| crystal | symmetry | functional | remark | net magnetic moment [μB/atom] | measured |
|---|---|---|---|---|---|
| C1 Co2 Mn2 | P4/mmm, No. 123 | r2SCAN meta-GGA | - | 1.90 | - |
| Al2 Cd4 Li5 S12 V1 | P$\bar{4}$, No. 81 | r2SCAN meta-GGA | - | 0.00 | - |
| Ba1 S1 Se2 Zr1 | Pnma, No. 62 | r2SCAN+rVV10 | - | 0.00 | - |
| C2 O6 Ti1 | P$\bar{1}$, No. 2 | r2SCAN+rVV10 | - | 0.00 | - |
| copper molybdate | P2$_1$, No. 4 | r2SCAN+U | - | 0.00 | - |
| As2 Bi1 Mg3 P1 | P6$_3$mc, No. 186 | r2SCAN+rVV10 | - | 0.00 | - |
| B1 O6 Pd1 Ta1 | P2/c, No. 13 | r2SCAN meta-GGA | - | 0.00 | - |
| Mg2O | P-3m1 | r2SCAN meta-GGA | - | 0.00 | - |
| Ge1 Mn1 Ti2 | F$\bar{4}$3m, No. 216 | r2SCAN meta-GGA | - | 0.24 | - |
| Al5 Fe2 Ge3 | P1, No. 1 | r2SCAN meta-GGA | - | 0.00 | - |
| CuFeO2 | P41212 | r2SCAN+U | - | 0.00 | CuFeO2 (delafossite, rhombohedral, R-3m): saturation moment per atom = 1.25 μB (powder, in a saturating field, 8 K, pulsed-field magnetization) |
| BaZrN2 | I-42d | r2SCAN meta-GGA | - | 0.00 | - |
| Co12 Pt1 Rh3 | Imm2, No. 44 | revTPSS | - | 1.48 | - |
| Fe1 Hf1 N1 S2 | P3m1, No. 156 | r2SCAN+rVV10 | - | 0.25 | - |
| C2 La1 Sc1 | P2$_1$/m, No. 11 | r2SCAN+rVV10 | - | 0.00 | - |
| O14 Sb3 Y5 | Pm, No. 6 | r2SCAN meta-GGA | - | 0.00 | - |
| Mg5SiP2 | C2/m | r2SCAN+rVV10 | - | 0.00 | - |
| As2 F13 Fe1 | Pnma, No. 62 | r2SCAN+U+rVV10 | - | 0.00 | - |
| B1 Li1 N4 Si2 | I$\bar{4}$, No. 82 | r2SCAN meta-GGA | - | 0.00 | - |
| Fe1 In2 Mn1 O6 | P$\bar{6}$m2, No. 187 | r2SCAN+U | - | 0.00 | - |
| RbH2SeI | Pmma | r2SCAN+rVV10 | - | 0.00 | - |
| CoGa2VTe6 | C2/m | r2SCAN+rVV10 | - | 0.00 | - |
| ZnO | P42/mnm | r2SCAN+rVV10 | - | 0.00 | ZnO (P63mc): saturation moment per atom = 0.0045 μB (298 K, defect-induced magnetism, 480 nm thick film, maximum versus thickness; bulk is diamagnetic, SQUID magnetometry) |
| HfV2Co | R3m | r2SCAN meta-GGA | - | 0.00 | - |
| F1 Lu1 O3 Zr1 | P2$_1$, No. 4 | r2SCAN meta-GGA | - | 0.00 | - |
| Gd3 Nb4 O3 | I4/mmm, No. 139 | r2SCAN meta-GGA | - | 0.00 | - |
| Bi1 In2 O6 Y1 | Pmc2$_1$, No. 26 | r2SCAN+rVV10 | - | 0.00 | - |
| Mg1 Nb2 Ru1 Se6 | C2/m, No. 12 | r2SCAN meta-GGA | - | 0.00 | - |
| Co2 O8 Zn5 | R3m, No. 160 | r2SCAN+U | the magnetic order is undecided | 0.00 | - |
| Nd1 O1 Sb1 V1 | P4/nmm, No. 129 | r2SCAN meta-GGA | 4f moments left out | 0.00 | - |
| C1 Si1 Ti2 | P6$_3$/mmc, No. 194 | r2SCAN meta-GGA | - | 0.00 | - |
| Cu2 Mn1 | P$\bar{3}$m1, No. 164 | r2SCAN meta-GGA | - | 0.00 | - |